Within r2SCAN, the (11-20) surface plane of PdAu$_2$ (R-3m) (7.1 Å slab) (remark: doubtful) is found to have an average DOS within approximately ±0.2 eV of the Fermi level of 0.512 states/eV per atom.

Within PBEsol, Cs2MgMnF6 (P4/mmm) (remark: doubtful) is found to have an orientationally averaged effective hole mass (harmonic average) of 2.104 m0.

Within HSE06, Cs$_3$H$_2$F (I4/mmm) is found to have a lattice parameter a of 4.426 angstrom, a length of lattice vector c of 18.77 angstrom, a theoretical density of 3.791 g/cm^3, a mean nearest-neighbor separation of 3.083 angstrom and a minimum distance between any two atoms of 3.055 angstrom.

Within PBEsol, zircon dysprosium orthovanadate is found to have a net magnetic moment μ of 0.83 μB per atom.

$\mathrm{Sn_{S}}$ (site 3 of 3) in hafnium trisulphide (HfS$_3$) (P2$_1$/m) (1 of 24 replaced) was studied in r2SCAN, where its calculated widest band gap in the vicinity of the Fermi level equals 0.775 eV and its calculated HOMO-LUMO gap equals 0.775 eV. Measurements on undoped HfS3 (monoclinic P2_1/m, P21/m) find a band gap of 2.45 eV (single crystal, UV-VIS absorption).

Co$_3$TlInO$_8$ (Cm) was studied in HSE06, where its net magnetic moment μ equals 0.08 μB per atom.

Al substituting for Pt in CaYPt2 (Fm-3m) (1 in 16) was studied in LDA (remark: doubtful: it includes the strain energy of another functional's geometry), where its ΔE$_{sub}$ equals 1.85 eV.

westerveldite (iron monoarsenide) was studied in HSE06 (remark: not the ground state), where its calculated bandgap equals 0.00 eV. Experiment gives it a band gap of 0 eV (metallic, no gap).

Within r2SCAN+D3(BJ)-ATM+SOC, Y$_2$ZnIn (Fm-3m) is found to have an average DOS within approximately ±0.4 eV of the Fermi level of 0.606 states/eV per atom.

Within HSE06, $\mathrm{V_{Ca}}^{0}$ in Ca$_2$PtAl$_3$ (P6$_3$/mmc) (36-atom simulation cell) is found to have an average DOS within approximately ±0.4 eV of the Fermi level of 0.311 states/eV per atom.

Within r2SCAN, SrIrSi2Ge (Fmm2) is found to have a mean nearest-neighbour (NN) separation for silicon of 2.386 angstrom.

Within HSE06, the (11-20) surface plane of Ga$_2$AlBAs$_4$ (R3m) (9.6 Å slab) is found to have a mean nearest-neighbor separation of 2.288 angstrom, a separation of the film's two opposite outermost atomic planes of 8.574 angstrom and a minimum distance between any two atoms of 2.025 angstrom.

Within TM, $\mathrm{V_{Al}}^{0}$ (next to 8 Pt) in RuRhPt$_2$Al$_4$ (P4mm) (32-atom supercell, referenced to the pure elements) (remark: doubtful: it includes the strain energy of another functional's geometry) is found to have a defect formation energy of 1.65 eV.

A neutral Hf-on-Zr antisite in HfZrRuRh (F-43m) (32-atom cell) was studied in PBEsol, where its average DOS within approximately ±0.4 eV of the Fermi level equals 0.753 states/eV per atom.

Within HSE06, a two-dimensional structure of germanium(II) telluride (GeTe) (R-3m) (2 monolayers) is found to have a calculated bandgap of 0.44 eV. When bulk GeTe (R3m) is measured, the optical gap is 0.8 eV (crystalline, approximate absorption edge, probably Burstein-shifted above the true gap).

Within PBEsol, $\mathrm{Hg_{S}}^{0}$ (site 1 of 2) in HgZn$_5$S$_4$Te$_2$ (R3) (24-atom supercell, referenced to the pure elements) is found to have a defect formation energy of 2.79 eV.

PtPd$_3$Ni$_4$ (I4/mmm) was studied in PBEsol, where its speed of sound (shear waves, polycrystal) equals 2.693 km/s and its Θ$_D$ (elastic) equals 385.2 K.

Within r2SCAN, Mg$_2$AgGaS$_4$ (I-42m) is found to have a volume of 22.0 Å³/atom.

The (110) surface plane of Co$_4$Cu (I4/m) (11.7 Å slab) was studied in r2SCAN, where its mean nearest-neighbor separation equals 2.397 angstrom, its separation of the film's two opposite outermost atomic planes equals 10.65 angstrom and its minimum distance between any two atoms equals 2.309 angstrom.

Within MACE-MPA-0 (machine-learned potential), $\mathrm{Zr_{Pt}}^{0}$ (next to 3 Se and 3 Te) in ZrPtSe$_2$Te$_2$ (P3m1) (36-atom supercell, referenced to the pure elements) (remark: doubtful: it includes the strain energy of another functional's geometry) is found to have a defect formation energy of -1.12 eV.

Within HSE06, the (010) surface plane of Cs$_2$PbSbH (P2$_1$/m) (9.3 Å slab) is found to have a valence band maximum below the vacuum level of 2.78 eV.

Within r2SCAN, a neutral Cd vacancy (site 2 of 4) in Cd4Zn2S3Te3 (P1) (24-atom cell) is found to have an avg. 1NN radial relaxation around the defect (+ outward, − inward) of -0.171 angstrom and a largest atomic shift in the host crystal of 0.356 angstrom.

Within r2SCAN, NiAuIn$_2$ (P-3m1) is found to have a volume of 19.7 Å³/atom.

Within PBEsol, $\mathrm{Si_{P}}$ (site 3 of 4) in Ga$_4$Al$_3$P$_7$ (I-4m2) (7.14% Si doping) is found to have a calculated widest band gap in the vicinity of the Fermi level of 1.089 eV and a calculated HOMO-LUMO gap of 0.000 eV.